{"compound": "Al1 In5 P6", "space_group": "Pmm2", "system": "neutral Al antisite on the In site (site 3 of 3), simulation box of 24 atoms", "method": "r²SCAN+D4", "theoretical width of the largest electronic gap close to EF [eV]": 1.396, "theoretical HOMO-LUMO energy gap ΔEHL [eV]": 1.396}
{"compound": "AgAlS2 (silver aluminium sulfide)", "space_group": "P3m1", "system": "C dopant on a S site (4-fold site), 1/18 substitution", "method": "r²SCAN+D3(BJ)-ATM", "theoretical width of the largest electronic gap close to EF [eV]": 1.340, "theoretical HOMO-LUMO energy gap ΔEHL [eV]": 0.000, "measured": "undoped AgAlS2 (I-42d): band gap 3.13 eV (single crystal, room-temperature gap)"}
{"compound": "MgO2 (magnesium peroxide)", "space_group": "Pa-3", "system": "Al dopant on a Mg site, 1/16 substitution", "method": "AM05", "theoretical width of the largest electronic gap close to EF [eV]": 2.761, "theoretical HOMO-LUMO energy gap ΔEHL [eV]": 0.000, "measured": "MgO2 (Pa-3): optical gap 4.41 eV (nanostructure, UV-Vis absorption)"}
{"compound": "Hf2S3Se", "space_group": "P3m1", "method": "r²SCAN-L", "theoretical width of the largest electronic gap close to EF [eV]": 0.905, "theoretical HOMO-LUMO energy gap ΔEHL [eV]": 0.905}
{"compound": "Ca1 Mo1 O6 Sc2", "space_group": "R3", "method": "r²SCAN+rVV10", "remark": "doubtful: the cell's symmetry or starting geometry may have kept it from a lower structure", "theoretical width of the largest electronic gap close to EF [eV]": 2.584, "theoretical HOMO-LUMO energy gap ΔEHL [eV]": 0.000}
{"compound": "Br2 Cl1 In1", "space_group": "P1", "system": "Se dopant on a Cl site (site 2 of 2), 1/8 substitution", "method": "HSE06+D3(BJ)", "remark": "doubtful", "theoretical width of the largest electronic gap close to EF [eV]": 1.872}
{"compound": "Ba3Ru2NiO9", "space_group": "P-3m1", "method": "PBEsol0", "remark": "not the ground state", "theoretical width of the largest electronic gap close to EF [eV]": 2.473, "theoretical HOMO-LUMO energy gap ΔEHL [eV]": 2.473, "largest local spin magnetic moment μ_spin [μ_B]": 2.074}
{"compound": "Be2 Cd2 S7 Zn3", "space_group": "Cm", "method": "vdW-DF2", "theoretical width of the largest electronic gap close to EF [eV]": 2.039, "theoretical HOMO-LUMO energy gap ΔEHL [eV]": 2.039}
{"compound": "Zn2CdTe3", "space_group": "Cmc21", "method": "HSE06", "theoretical width of the largest electronic gap close to EF [eV]": 1.980, "theoretical HOMO-LUMO energy gap ΔEHL [eV]": 1.980}
{"compound": "thortveitite (Sc2Si2O7)", "space_group": "C2/m", "method": "PBE0-1/3", "theoretical width of the largest electronic gap close to EF [eV]": 8.143, "theoretical HOMO-LUMO energy gap ΔEHL [eV]": 8.143}
{"compound": "Ba1 Br2 H1", "space_group": "P2/m", "method": "HSE06", "theoretical width of the largest electronic gap close to EF [eV]": 5.786, "theoretical HOMO-LUMO energy gap ΔEHL [eV]": 5.786}
{"compound": "2H β-CuCNS", "system": "O dopant on a N site, 1/8 substitution", "method": "PBEsol", "theoretical width of the largest electronic gap close to EF [eV]": 1.373, "theoretical HOMO-LUMO energy gap ΔEHL [eV]": 0.000, "measured": "undoped CuCNS (P63mc): band gap 3.6 eV"}
{"compound": "F6 In1 Li1 Rb2", "space_group": "Fm-3m", "system": "K dopant on a Rb site, 1/8 substitution", "method": "HSE06", "theoretical width of the largest electronic gap close to EF [eV]": 7.851, "theoretical HOMO-LUMO energy gap ΔEHL [eV]": 7.851}
{"compound": "Mg1 O5 Ti1 Zr1", "space_group": "Cm", "system": "neutral Ti-site vacancy (site 2 of 2), simulation box of 48 atoms", "method": "HSE06", "theoretical width of the largest electronic gap close to EF [eV]": 2.443, "theoretical HOMO-LUMO energy gap ΔEHL [eV]": 2.443, "cell spin magnetic moment [μ_B]": 2, "largest local spin magnetic moment μ_spin [μ_B]": 0.626}
{"compound": "Cs1 Na2 Rb1 Se2", "space_group": "P4mm", "system": "Pb dopant on a Na site, 1/8 substitution", "method": "HSE06", "theoretical width of the largest electronic gap close to EF [eV]": 1.338, "theoretical HOMO-LUMO energy gap ΔEHL [eV]": 0.820, "cell spin magnetic moment [μ_B]": 1, "largest local spin magnetic moment μ_spin [μ_B]": 0.249}
{"compound": "BiTlF6", "space_group": "R-3", "system": "Sn substituting for Bi, 1 in 4", "method": "HSE06", "theoretical width of the largest electronic gap close to EF [eV]": 3.012, "theoretical HOMO-LUMO energy gap ΔEHL [eV]": 0.000, "cell spin magnetic moment [μ_B]": 0.996, "largest local spin magnetic moment μ_spin [μ_B]": 0.153}
{"compound": "Be2 F8 K2 Sr1", "space_group": "R-3m", "system": "Ga dopant on a Be site, 1/8 substitution", "method": "r²SCAN+D3(BJ)", "theoretical width of the largest electronic gap close to EF [eV]": 4.836, "theoretical HOMO-LUMO energy gap ΔEHL [eV]": 1.450}
{"compound": "As1 Ba4 Ge4 Se15 Sr4", "space_group": "Cm", "method": "HSE06", "theoretical width of the largest electronic gap close to EF [eV]": 1.304, "theoretical HOMO-LUMO energy gap ΔEHL [eV]": 0.854, "largest local spin magnetic moment μ_spin [μ_B]": 0.393}
{"compound": "BaAl2O4", "space_group": "Ama2", "method": "r²SCAN", "theoretical width of the largest electronic gap close to EF [eV]": 4.543, "theoretical HOMO-LUMO energy gap ΔEHL [eV]": 4.543, "measured": "BaAl2O4 (P63): band gap 5.8 eV (approximate)"}
{"compound": "Cr1 F6 Li2", "space_group": "P4_2/mnm", "system": "neutral F-site vacancy (site 1 of 2), simulation box of 36 atoms", "method": "PBEsol", "theoretical width of the largest electronic gap close to EF [eV]": 1.244, "theoretical HOMO-LUMO energy gap ΔEHL [eV]": 0.000}
{"compound": "InZnBr3", "space_group": "P1", "system": "Hg substituting for Zn (site 1 of 2), 1 in 6", "method": "HSE06", "theoretical width of the largest electronic gap close to EF [eV]": 2.556, "theoretical HOMO-LUMO energy gap ΔEHL [eV]": 2.556}
{"compound": "Bi4 O11 V2", "space_group": "P-1", "system": "As dopant on a Bi site (site 2 of 2), 1/8 substitution", "method": "HSE06", "theoretical width of the largest electronic gap close to EF [eV]": 3.456, "theoretical HOMO-LUMO energy gap ΔEHL [eV]": 3.456}
{"compound": "Sc2Se3 (scandium(III) selenide)", "space_group": "R-3", "system": "Sn dopant on a Sc site (site 3 of 3), 1/16 substitution", "method": "HSE06", "theoretical width of the largest electronic gap close to EF [eV]": 0.704, "theoretical HOMO-LUMO energy gap ΔEHL [eV]": 0.369, "cell spin magnetic moment [μ_B]": 1, "largest local spin magnetic moment μ_spin [μ_B]": 0.204, "measured": "undoped Sc2Se3 (Fddd): band gap 2.13 eV"}
{"compound": "Al2 P1 Sb1", "space_group": "Cm", "system": "As dopant on a Sb site (site 1 of 3), 16.7% As substitution", "method": "HSE06", "theoretical width of the largest electronic gap close to EF [eV]": 1.425, "theoretical HOMO-LUMO energy gap ΔEHL [eV]": 1.425}